First-principles data

ullmannite-type IrBiTe, (001) surface plane, 16.3 Å thin film by HSE12 -> calculated band-gap energy 0.79 eV
cotunnite HfO2 (space group Pnma) by rMS-RPBEl -> calculated band-gap energy 3.63 eV [experimental value: HfO2 (phase not stated): band gap = 5.8 eV (approximate)]
BaAgAsTe3 (space group P2_1/m), (110) surface plane, 7.8 Å thin film by TM -> calculated band-gap energy 0.91 eV
Pb2CdSTe2 (space group P-3m1), (10-10) surface plane, 11.3 Å thin film by HSE06 -> calculated band-gap energy 0.80 eV
MgP4 (space group P2_1/c) by GW (G0W0@r²SCAN) -> calculated band-gap energy 1.34 eV
Sc5NiAg4, (110) film, about 9 Å thick (on the ordered crystal's own axes), with Cu for the outermost Ag by HSE06 -> calculated band-gap energy 0.00 eV
BiScO3 (space group R3c) by LDA -> calculated band-gap energy 2.96 eV
Rb2Te5 (space group C2/m), (001) surface, 5.1 Å film by evGW0@r²SCAN -> calculated band-gap energy 2.42 eV
BaPdZn2 (space group Cmcm) by LDA -> calculated band-gap energy 0.00 eV
Ti4VIr3 (space group I4/mmm), (100) surface plane, 4.3 Å thin film by HSE06 -> calculated band-gap energy 0.00 eV
PdZn5 (space group Amm2), (010) surface plane, 8.4 Å thin film by r2SCAN -> calculated band-gap energy 0.00 eV
AuCu2Sn4, film with its surfaces parallel to the (0001) planes, ~9 Å thick, indexed on the ordered crystal's axes, outermost Sn replaced by Bi by HSEsol -> calculated band-gap energy 0.00 eV
MgCdS2 (space group Pna21), (100) surface, 3.5 Å film by HSE06 -> calculated band-gap energy 3.86 eV
CdSnO2 (space group P21/m), (001) surface, 15.3 Å film by HSE06 -> calculated band-gap energy 1.77 eV
Zr2Al3 (space group P4/m), (110) surface, 9.4 Å film by HSE06 -> calculated band-gap energy 0.00 eV
Rh2Au3Zn4 (space group P-3m1), (10-10) surface plane, 14.8 Å thin film by vdW-DF3-opt1 -> calculated band-gap energy 0.00 eV
PtS2 (space group Fd-3m) by HISS+SOC -> calculated band-gap energy 2.51 eV [experimental value: PtS2 (P-3m1): band gap = 0.7 eV (powder, quoted from Hulliger)]
BiMnO3 (space group Pnma), (001) surface plane, 5.4 Å thin film by PBEsol -> calculated band-gap energy 0.00 eV [experimental value: bulk BiMnO3 (monoclinic distorted perovskite, C2/c): band gap = 0.9 eV (powder, soft X-ray emission and absorption)]
Mg2Cd3S3Te2 (space group R3m), (11-20) surface plane, 6.4 Å thin film by HSE06 -> calculated band-gap energy 2.60 eV
NbWB (space group Cmcm) by r²SCAN-L -> calculated band-gap energy 0.00 eV
IrGeP (space group Pmn21), (110) surface, 10.1 Å film by HISS -> calculated band-gap energy 0.00 eV
SrInP (space group P4/nmm), (110) surface plane, 9.1 Å thin film by HSE06 -> calculated band-gap energy 0.00 eV
Y2Ge2O7 (space group C2/m) by AM05 -> calculated band-gap energy 3.87 eV
Co2RhPd12 (space group C2/m) by PBEsol+DMFT -> calculated band-gap energy 0.00 eV
ordered Mg0.5Hg0.5Se (space group Cm) by HSE06 -> calculated band-gap energy 1.48 eV
Sc5TiIn6 (space group Immm), (001) surface plane, 19.9 Å thin film by HISS -> calculated band-gap energy 0.00 eV
GeC (space group P-6m2) by HSE06 -> calculated band-gap energy 1.23 eV
Pb2CdSe3 (space group P-3m1) by HSE06 -> calculated band-gap energy 0.95 eV
NiSi, (001) film, about 11 Å thick by r2SCAN -> calculated band-gap energy 0.00 eV
SrO4Cl2 (space group Ccce), sheet, 2 layers by HSE06+D3 -> calculated band-gap energy 4.61 eV
Hf5Ru4Zn (space group P4/mmm) by rMS-RPBEl -> calculated band-gap energy 0.00 eV
Hf2NiC (space group Cmcm), (110) surface plane, 13.1 Å thin film by HISS -> calculated band-gap energy 0.00 eV